First-principles data

| Formula | Space group | System | Method | Volume per atom [A^3/atom] | observed |
|---|---|---|---|---|---|
| ordered K0.5Na0.5PbBr3 | R3 | uniaxial [1-100] strain of +2.4% | r²SCAN+rVV10 | 35 | - |
| Rh-Sn compound RhSn2 | Fm-3m | -1% isotropic strain within the (001) plane | N12 | 21 | unstrained RhSn2 (I4/mcm): volume 19.37 Å³/atom (diffraction) |